Simulation summary

- Co3O6Te (R3): r2SCAN+rVV10 volume 10.6 Å³/atom [expt.: Co3O6Te (C2/c): volume 11.28 Å³/atom (292 K, diffraction)]
- rubidium magnesium antimonide (RbMgSb) (P4/nmm): r2SCAN+rVV10 volume 33.4 Å³/atom
- RuBe2 intermetallic (P-62m), spin-unpolarized: r2SCAN volume 9.5 Å³/atom
- cesium rubidium potassium oxide (CsRbK4O3) (Ama2): r2SCAN volume 22.7 Å³/atom
- V (P6/mmm), no spin: PBE volume 13.8 Å³/atom [expt.: V (Im-3m): volume 13.85 Å³/atom (300 K, diffraction)]
- CsFeO2 (Fd-3m): r2SCAN+U volume 19.4 Å³/atom
- rubidium zinc palladium fluoride (Rb2ZnPdF6) (Fm-3m): r2SCAN volume 14.9 Å³/atom
- rubidium mercury manganese sulfide (Rb2Hg2MnS4) (C2/c): r2SCAN volume 27.1 Å³/atom
- cesium thallium oxide (CsTlO2) (R3m): r2SCAN volume 18.4 Å³/atom
- potassium lithium niobium oxide (KLi2NbO4) (I-42m): r2SCANh volume 13.2 Å³/atom
- SmZn3As4 (R3m): r2SCAN volume 23.0 Å³/atom
- B3C3Sc (R3c), spin-unpolarized: PBE volume 7.7 Å³/atom
- CaZr2OsCu2 intermetallic (P-3m1): r2SCAN volume 19.0 Å³/atom
- barium cerium molybdenum oxide (Ba2CeMoO6) (Fm-3m): r2SCAN volume 15.4 Å³/atom
- half-Heusler ErNiSb (F-43m): r2SCAN+rVV10 volume 20.3 Å³/atom [expt.: volume 20.55 Å³/atom (diffraction)]
- monoclinic GdNbO4: r2SCAN+rVV10 volume 12.6 Å³/atom
- MgCoO3 (R-3): r2SCAN volume 9.3 Å³/atom
- UPdGa intermetallic (P-62m): PBE volume 19.5 Å³/atom
- cesium silver iodide (Cs2AgI3) (Cmc21): PBE volume 52.8 Å³/atom [expt.: Cs2AgI3 (Pnma): volume 45.63 Å³/atom (diffraction)]
- barium cobalt oxide (BaCo2O4) (Ama2): r2SCAN+U volume 15.6 Å³/atom
- strontium nickel aluminum silicide (SrNiAl4Si2) (P4/mmm): r2SCAN volume 17.6 Å³/atom
- sodium vanadium chloride (Na3VCl6) (P21/c): r2SCAN+U volume 22.6 Å³/atom
- PtAl3 intermetallic (Pm-3n): PBE volume 15.5 Å³/atom
- thallium indium bromide (TlInBr2) (Amm2): r2SCAN volume 33.5 Å³/atom
- lithium manganese nickel germanide (Li3Mn4Ni4Ge4) (P-43m): r2SCAN volume 12.7 Å³/atom
- MgNi4Al3 (R-3m): r2SCAN volume 12.1 Å³/atom
- chalcopyrite ZnGeP2 (I-42d): r2SCAN volume 19.9 Å³/atom [expt.: volume 20.05 Å³/atom (diffraction)]
- scandium tungsten oxide (ScWO4) (C2/m): r2SCANh volume 13.3 Å³/atom
- AcSnN (C2/m): r2SCAN+rVV10 volume 24.4 Å³/atom
- IS4 (P21/m): r2SCAN+D4 volume 30.7 Å³/atom
- Cs2KTaS4 (I-42m): PBE volume 36.1 Å³/atom
- Br4NbOTl (P4): r2SCAN volume 30.0 Å³/atom